Calculated properties

Calculations on a 2D slab of ZrTiSe4 with rSCAN (remark: doubtful: the k-mesh, or the interpolation on it, may be too coarse) yield a work function of 5.42 eV.

With SevenNet-l3i5+D3(BJ) (machine-learned potential), we obtain for orthorhombic CdZnSeTe (space group Pmm2, orthorhombic) ((100) plane strained biaxially by -2.4%) a volume of 27.7 Å³ per atom.

With PBE, we obtain for hexagonal MgCr6Al2GaAs3 (space group P-6m2, hexagonal) a density of states within about 0.4 eV of the Fermi level of 0.718 states/eV per atom.

Calculations on rhombohedral LaOF (space group R-3m, rhombohedral) with r2SCAN yield a calculated band gap of 4.88 eV.

Calculations on tetragonal MgZnO2 (space group P4/mmm, tetragonal) ((100) plane strained biaxially by -1.5%) with PBE yield a static permittivity of 16.4.

With PBEsol, we obtain for hexagonal La2SSe2 (space group P-6m2, hexagonal) a mean electron mass of 0.88 electron masses.

With WC, we obtain for beta-TaNO (space group P2_1/c, monoclinic) (remark: doubtful: it includes the strain energy of another functional's geometry) an energy of formation of -2.02 eV per atom.

Calculations on monoclinic NaBS2 (space group P2_1/c, monoclinic) ((001) plane strained biaxially by +0.75%) with PBEsol yield a hole mass (harmonic mean over directions) of 0.734 m_e, an energy relative to the unstrained cell of 0.195 meV/atom and a mean in-plane stress, positive in tension of 0.298 GPa.

Calculations on rhombohedral BiScSe2Te (space group R3m, rhombohedral) with PBE+D3(BJ) yield an elastic constant C13 of 19.28 GPa, an elastic constant C33 of 49.19 GPa, an elastic constant C44 of 18.88 GPa and a Poisson's ratio (Hill average) of 0.254.

Calculations on trigonal Cd5HgSe5Te (space group P3m1, trigonal) with LAK yield a mean electron mass of 0.08 electron masses.

With CHGNet 0.3.0 (machine-learned potential), we obtain for cubic YTi4Cu3O12 (space group Im-3, cubic) ([111] axis strained uniaxially by +1.6%) an energy relative to the unstrained cell of 1.332 meV/atom and a uniaxial stress, positive in tension of 2.596 GPa.

With GFN1-xTB (tight binding), we obtain for rock-salt InN (space group Fm-3m, cubic) (rock-salt (B1) input geometry) a volume of 14.3 Å³ per atom. In experiments on InN (P63mc), the volume is 15.39 Å³/atom (diffraction).

Calculations on orthorhombic Sr2ZnS3 (space group Pnma, orthorhombic) with HSE06@PBE yield a calculated band gap of 3.49 eV.

Calculations on orthorhombic BN (space group Fmm2, orthorhombic) ([010] axis strained uniaxially by -2%) with GFN1-xTB (tight binding) yield a mean electron mass of 0.94 electron masses.

With LDA, we obtain for NaBiTi2O6 (space group R3) (at 4 GPa) a volume of 11.0 Å³ per atom.

With r2SCAN, we obtain for a 2D slab of Hf4Se4TeS3 (remark: doubtful) an ionization potential of 5.72 eV.